crystal & symmetry & case & method & remark & result & measured \\
\hline
half-Heusler HfCoBi & - & - & PET-OMAD-S (machine-learned potential) & - & cell volume per atom 19.1 Å3/atom & - \\
trigonal Ti3VC2Sn2 & P3m1, no. 156 & - & DFT-r2SCAN & - & bulk resistivity at room temperature 23.0 μΩ cm & - \\
rhombohedral NiCN2 (nickel cyanamide) & R-3m, no. 166 & -4.5% (0001) biaxial strain & DFT-HSE06 & - & cell volume per atom 9.3 Å3/atom & unstrained NiCN2 (P63/mmc): volume 9.98 Å³/atom (293 K, diffraction) \\
trigonal tantalum titanium vanadium carbide Ta3TiV2C6 & P3m1, no. 156 & - & r²SCAN+SOC & - & cell volume per atom 10.2 Å3/atom & - \\
Na4LiI5 & R-3m & - & DFT-PBEsol & - & softest optical mode frequency at q = 0 (negative if unstable) 29.85 cm-1; ⟨ε∞⟩ 3.620; zero-frequency electronic refractive index (directional average) 1.903; refractive index difference ne − no -0.005 & - \\
Y3FeSb & Pm-3m & - & PET-OMat-S (machine-learned potential) & - & cell volume per atom 26.6 Å3/atom & - \\
tetragonal BiSbOS2 & P4/nmm, no. 129 & - & r²SCAN+D3(BJ) & - & softest optical mode frequency at q = 0 (negative if unstable) -163.1 cm-1 & - \\
orthorhombic Ag2HgGeS2Te2 & Fmm2, no. 42 & - & DFT-r2SCAN & - & cell volume per atom 27.7 Å3/atom & - \\
cubic sodium yttrium ruthenium hydride NaYRuH6 & F-43m, no. 216 & - & MACE-MPA-0 (machine-learned potential) & without LO-TO splitting & ω_max(Γ) 1777 cm-1 & - \\
rhombohedral In3BAsSb3 & R3m, no. 160 & - & PET-OMat-S (machine-learned potential) & - & cell volume per atom 30.1 Å3/atom & - \\
orthorhombic intermetallic Sc4Ag4AlGa3 & Imm2, no. 44 & - & DFT-r2SCAN & - & mean interatomic distance between aluminum and its 3 nearest neighbouring atoms 2.576 Å & - \\
orthorhombic ordered NbW0.5Mo0.5 & Cmm2, no. 35 & - & DFT-HSE06 & - & near-Fermi-level density of states (DOS, window half-width ≈ 0.2 eV) 0.573 states/eV per atom; mean carrier speed at the Fermi energy 6.389 10⁵ m/s & - \\
Co2Al3RuCu2 & I4mm & - & PET-OMat-S (machine-learned potential) & doubtful: it relaxed to a cell whose proportions differ from the given one's by over 8% & bulk modulus B 156 GPa & - \\
monoclinic HfSe3 (hafnium triselenide) & P2_1/m, no. 11 & -1% (001) biaxial strain & HSE06+D3(BJ) & - & total energy per atom referenced to zero strain 2.439 meV per atom & - \\
monoclinic intermetallic Fe2CoPt3 & P2/m, no. 10 & - & DFT-PBEsol & - & formation energy -0.16 eV/atom & - \\
hexagonal lanthanum mercury silicide LaHgSi & P6_3/mmc, no. 194 & - & DFT-r2SCAN & - & C33 114.4 GPa; C44 51.40 GPa; isotropic Poisson ratio (VRH) 0.234; longitudinal acoustic velocity (polycrystalline average) 4.262 km s⁻¹; vt (polycrystal) 2.512 km s⁻¹; Debye temperature from elastic constants 284.0 K & - \\
rhombohedral B4N2PAs & R3m, no. 160 & +1.6% [11-20] uniaxial strain & DFT-PBEsol & - & softest optical mode frequency at q = 0 (negative if unstable) 151.4 cm-1 & - \\
monoclinic Sn2Ge2Se2STe & Pm, no. 6 & - & rev-vdW-DF2 & - & cell volume per atom 27.6 Å3/atom & - \\
orthorhombic InGa2B2As5 & Imm2, no. 44 & - & DFT-PBEsol & - & cell volume per atom 19.4 Å3/atom & - \\
CaZn2Al & R-3m & - & WC & - & near-Fermi-level density of states (DOS, window half-width ≈ 0.2 eV) 0.429 states/eV per atom; mean carrier speed at the Fermi energy 7.198 10⁵ m/s & - \\
tetragonal intermetallic MoRh3Ga2 & P4/mmm, no. 123 & - & DFT-r2SCAN & - & near-Fermi-level density of states (DOS, window half-width ≈ 0.2 eV) 0.468 states/eV per atom & - \\
hexagonal intermetallic MgCuZn2 & P6_3/mmc, no. 194 & - & DFT-PBEsol & - & bulk modulus B 82 GPa & - \\
Mg6Bi2N & Fm-3m & - & DFT-PBEsol & - & softest optical mode frequency at q = 0 (negative if unstable) 69.71 cm-1 & - \\
Ge4S3Te & C2/m & - & DFT-PBEsol & - & bulk modulus B 66 GPa & - \\
CsRbThSrS4 & P2/m & - & mBEEF & - & cell volume per atom 32.0 Å3/atom & - \\
rhombohedral aluminum silicide Al6Si5 & R-3c, no. 167 & -2.4% (0001) biaxial strain & DFT-PBEsol & - & total energy per atom referenced to zero strain 10.90 meV per atom; average in-plane stress (σxx + σyy)/2 (tensile > 0) -3.897 GPa & - \\
triclinic cesium copper fluoride Cs3CuF6 & P-1, no. 2 & at p = 6 GPa & DFT-HSE06 & - & lattice parameter a 6.249 Å; lattice constant b 6.281 Å; unit-cell parameter c 6.361 Å; D_calc 5.230 g/cc; mean NN distance 2.160 Å; min. Cs–1NN distance 2.689 Å & - \\
orthorhombic ordered Ge0.5Sn0.5 & Pmma, no. 51 & - & DFT-PBEsol & - & near-Fermi-level density of states (DOS, window half-width ≈ 0.2 eV) 0.099 states/eV per atom; arithmetic mean of the Voigt and Reuss shear moduli 27.63 GPa; aggregate Young's modulus Y (VRH) 70.33 GPa; isotropic Poisson ratio (VRH) 0.273; HV (empirical estimate) 4.173 GPa; longitudinal acoustic velocity (polycrystalline average) 3.989 km s⁻¹ & - \\
monoclinic TaNO & C2/m, no. 12 & +2.4% (100) biaxial strain & HSE06+BSE & - & RI at 589 nm (incl. excitons) 2.816 & - \\
rhombohedral intermetallic Ca2RuZn3 & R-3m, no. 166 & - & DFT-PBEsol & - & formation energy -0.23 eV/atom & - \\
rhombohedral Rh4Bi4Se3S & R3, no. 146 & +0.8% [11-20] uniaxial strain & HISS+SOC & - & calculated lowest direct bandgap 1.200 eV; total energy per atom referenced to zero strain 0.689 meV per atom; uniaxial stress (tension positive) 1.359 GPa & - \\
rhombohedral Co3PtGeSi3 & R3, no. 146 & - & PET-OMat-S (machine-learned potential) & - & arithmetic mean of the Voigt and Reuss shear moduli 66.92 GPa; aggregate Young's modulus Y (VRH) 179.7 GPa; C11 281.5 GPa; C12 146.7 GPa; C13 136.4 GPa; C33 314.4 GPa & - \\